DFT results

Task: estimate the rSCAN result for a 2D form of TlGaSeTe.
Answer: calculated direct gap Eg,dir 1.692 eV

Q: What does PBE+D3(BJ) give for VReS3Te (P3m1, No. 156)?
A: The length of lattice vector a is 3.290 Å, the c-axis lattice parameter is 12.02 Å, the crystal density is 6.796 g/cm^3 and the average distance from each atom to its closest neighbor is 2.419 Å.

Task: estimate the PET-MAD-S 1.6 (machine-learned potential) result for Sn (Pm-3m, No. 221).
Answer: G_Hill 24.92 GPa, E_Hill 63.09 GPa, C11 106.6 GPa, C12 14.15 GPa, C44 16.05 GPa and VRH Poisson's ratio 0.266
When Sn (I41/amd) is measured, the Young's modulus is 55 GPa (298 K) and the Poisson's ratio is 0.36. When Sn (tetragonal, I41/amd) is measured, the shear modulus is 18.4 GPa.

Task: estimate the HSE06@PBE result for cubic CaZrO3 (Pm-3m) (at 1.5 GPa).
Answer: calculated direct gap Eg,dir 5.661 eV

Task: estimate the GGA-PBE result for LiYF4 (R-3m, No. 166).
Answer: lowest optical-branch frequency at the BZ center (negative for an imaginary mode) -204.9 cm⁻¹

Q: What does PBE0 give for zinc-blende AlAs (F-43m, No. 216)?
A: The calculated bandgap energy is 2.84 eV.
When it is measured, the band gap is 2.16 eV (cubic, indirect).

Task: estimate the SevenNet-0 (machine-learned potential) result for SrAgSH (P4/nmm, No. 129) (remark: doubtful: it relaxed to a cell whose proportions differ from the given one's by over 8%).
Answer: volume per atom 18.4 Å³/atom

Q: What does rev-vdW-DF2 give for W3MoSe8 (P-6m2, No. 187) (+2% uniaxial strain along [11-20])?
A: The volume per atom is 20.8 Å³/atom.

Q: What does GGA-PBE give for Ti2GaAl (Cmmm, No. 65) (-0.75% uniaxial strain along [010])?
A: The volume per atom is 16.0 Å³/atom.

Task: estimate the vdW-DF2 result for Ni3Co3Al2 (P-6m2, No. 187).
Answer: formation energy per atom -0.29 eV per atom

Task: estimate the r²SCAN result for Sc5In2N7 (R-3m, No. 166).
Answer: calculated direct gap Eg,dir 1.921 eV

Task: estimate the GGA-PBEsol result for Ba2TiSnO6 (Pmm2) (remark: doubtful).
Answer: reciprocal of the direction-averaged inverse hole effective mass 1.113 mₑ

Q: What does r²SCAN give for Sr2ZrTiO6 (I4/m, No. 87) (-0.5% uniaxial strain along [001]) (remark: without LO-TO splitting)?
A: The ω_max(Γ) is 825 cm⁻¹.

Q: What does GGA-PBE give for a sheet of PbS?
A: The mean 2D Young's modulus is 19.16 N/m.

Q: What does PET-OMat-S (machine-learned potential) give for alpha-quartz SiO2 (P3121, No. 152) (-1% biaxial strain in the (0001) plane)?
A: The volume per atom is 13.1 Å³/atom.
When unstrained SiO2 (P3221) is measured, the volume is 12.56 Å³/atom (diffraction).

Q: What does CHGNet 0.3.0+D3(BJ) (machine-learned potential) give for In6Ga2Se5S3 (P3m1, No. 156)?
A: The volume per atom is 26.3 Å³/atom.

Task: estimate the GGA-PBEsol result for GaAlN2 (P3m1, No. 156) (-2% biaxial strain in the (0001) plane).
Answer: length of lattice vector a 3.085 Å, c-axis lattice parameter 5.152 Å, crystal density 4.877 g/cm^3, average distance from each atom to its closest neighbor 1.892 Å, shortest Ga nearest-neighbour distance 1.914 Å and longest center-to-vertex distance in the Ga coordination polyhedron 1.953 Å

Q: What does GGA-PBEsol give for CuPt-ordered InGaSb2 (at 2 GPa)?
A: The volume per atom is 30.4 Å³/atom.

Task: estimate the GGA-PBEsol result for Cd4SSe2Te (Pm, No. 6) (remark: without LO-TO splitting).
Answer: ω_max(Γ) 259 cm⁻¹

Task: estimate the rVV10 result for MoReS3Se (Pm).
Answer: calculated bandgap energy 0.00 eV

Task: estimate the LDA result for a 2D form of SbVN2Cl2 (-0.8% biaxial strain in its plane).
Answer: density of states within about 0.2 eV of the Fermi energy 0.387 states/eV per atom

Q: What does LDA give for CdHgZn3S5 (R3m, No. 160) (remark: doubtful: it includes the strain energy of another functional's geometry)?
A: The formation energy per atom is -0.68 eV per atom.

Task: estimate the PBE+D3(BJ) result for HfS2 (Pa-3, No. 205).
Answer: volume per atom 20.3 Å³/atom

Q: What does PW91 give for FeCoNi2 (Cmmm, No. 65)?
A: The magnetic moment per atom is 1.42 μ_B/atom.

Q: What does GGA-PBEsol give for a sheet of NbSeTe (+1% biaxial strain in its plane)?
A: The average distance from each atom to its closest neighbor is 2.645 Å, the height difference Δz between the highest and lowest atoms is 3.852 Å, the shortest Nb nearest-neighbour distance is 2.570 Å and the longest center-to-vertex distance in the Nb coordination polyhedron is 2.810 Å.

Q: What does GGA-PBEsol give for LuYOsMg (F-43m, No. 216)?
A: The lowest optical-branch frequency at the BZ center (negative for an imaginary mode) is 91.21 cm⁻¹.

Q: What does GGA-PBEsol give for WReSe4 (Cm, No. 8)?
A: The density of states within about 0.2 eV of the Fermi energy is 0.382 states/eV per atom.

Task: estimate the SevenNet-l3i5 (machine-learned potential) result for BaPbSn2O6 (P4/mmm, No. 123).
Answer: C44 80.21 GPa, VRH Poisson's ratio 0.251, longitudinal sound velocity vl (polycrystalline) 5.677 km/s, polycrystalline shear wave velocity 3.272 km/s and Debye temperature from elastic wave velocities 444.8 K

Q: What does MACE-MPA-0 (machine-learned potential) give for TiSiO4 (C2) (+4.5% uniaxial strain along [001])?
A: The volume per atom is 19.1 Å³/atom.

Task: estimate the MACE-MPA-0 (machine-learned potential) result for H2ZnSiO4 (Pm, No. 6) (remark: without LO-TO splitting).
Answer: ω_max(Γ) 2713 cm⁻¹

Q: What does RPBE give for GeWO5 (Amm2, No. 38) (remark: doubtful: it includes the strain energy of another functional's geometry)?
A: The formation energy per atom is -1.52 eV per atom.

Q: What does GGA-PBEsol give for InLiSe (P4/mmm, No. 123)?
A: The volume per atom is 24.5 Å³/atom.